vdW-DF-C09 run on MoCo3SiGe3 [P1], at 7.5 GPa finished: calculated energy gap = 0.0 eV
GW (G0W0@HSE06) run on SiGe4 [R-3m], 3 GPa finished: calculated energy gap = 1.0 eV; vs experiment: Ge0.8Si0.2 (diamond, random alloy, Fd-3m) at ambient pressure: band gap 0.85 eV (300 K)
GW (G0W0@r²SCAN) run on C10H6B2F4N4 [C2/m] finished: calculated energy gap = 6.7 eV
sX-LDA run on Ga4Sb4P5As3 [Pmm2] finished: calculated energy gap = 0.0 eV
mBEEF run on BiSnIn [I4mm] finished: calculated energy gap = 0.0 eV
HSE06 run on GaFe3N [Cmcm], (001) in-plane biaxial strain of +0.5% finished: calculated energy gap = 0.0 eV
r2SCAN run on MgGeO3 (magnesium metagermanate) [P21/m], 3 GPa finished: calculated energy gap = 4.0 eV; vs experiment: MgGeO3 (Pbca) at ambient pressure: optical gap 5.68 eV (polycrystal, 295 K, diffuse reflectance)
HSE06 run on BiInS2 [R-3m], (0001) in-plane biaxial strain of +2.4% finished: calculated energy gap = 0.0 eV
HSE06 run on CsZnBiBr6 [P-31c] finished: calculated energy gap = 4.3 eV
r2SCAN run on Zr3TiTa2Ge4 [Amm2] finished: calculated energy gap = 0.0 eV
HSEsol run on ZrAl2SrO6 [P4/mmm] finished: calculated energy gap = 3.1 eV
HSE06 run on NaNCO [Cm] finished: calculated energy gap = 6.1 eV
SOGGA11-X run on OsKCsO4 [I-4], keeping the CsRbOsO4 lattice finished: calculated energy gap = 4.4 eV
HISS run on Li2HgBr4 [Aem2] finished: calculated energy gap = 3.7 eV
MS1 run on Zn3STe2 [P3m1] finished: calculated energy gap = 0.6 eV
HSEsol+SOC run on HfZr3Pb2As2 [P3m1] finished: calculated energy gap = 0.0 eV
PBEsol run on Y4CaSrO8 [F-43m] finished: calculated energy gap = 4.0 eV
r2SCAN run on NbK2FrO4 [I-42m], shear strain of +4.5% between the [110] and [001] directions finished: calculated energy gap = 4.3 eV
r2SCAN run on Sc3CoAg2 [P4/mmm], on the lattice of Sc3CoCu2 finished: calculated energy gap = 0.0 eV
rSCAN run on Mg4HgS5 [I-4] finished: calculated energy gap = 2.9 eV
GW (G0W0@HSE06) run on Nb2O5 (niobium(V) oxide) [P-1], 12 GPa finished: calculated energy gap = 3.8 eV; vs experiment: Nb2O5 (amorphous) at ambient pressure: band gap 3.4 eV
HSE06 run on SrCuCrS3 [P21/m], spins 90° spiral finished: calculated energy gap = 1.7 eV
LDA run on Hf2NbCr3N6 [P3m1], 10 GPa finished: calculated energy gap = 0.0 eV
r2SCAN run on Bi2CaIn4 [C2/m] finished: calculated energy gap = 0.0 eV
LDA run on Ni4Ru3Al [Pmmm] finished: calculated energy gap = 0.0 eV
r²SCAN+D4 run on Cd3Bi2S2Cl8 [C2/m] finished: calculated energy gap = 3.0 eV
DD-r²SCANH run on CsCl-type cesium bromide, (110) in-plane biaxial strain of -1.6% finished: calculated energy gap = 7.1 eV; vs experiment: unstrained CsBr (Pm-3m): band gap 7.18 eV
r2SCAN run on GaAl3Zn2Te8 [C2] finished: calculated energy gap = 1.7 eV
DD-RSH-CAM run on WNbNaO6 [P-421m], (001) in-plane biaxial strain of -0.5% finished: calculated energy gap = 5.0 eV
r2SCAN run on RbLiWO4 [P63] finished: calculated energy gap = 5.3 eV
r²SCAN+D3(BJ) run on gray As [R-3m], +2% uniaxial strain along [1-100] finished: calculated energy gap = 0.0 eV; vs experiment: unstrained As (grey amorphous): band gap 1.2 eV (300 K)
revTPSS run on MoCdN2 [P63mc] finished: calculated energy gap = 0.0 eV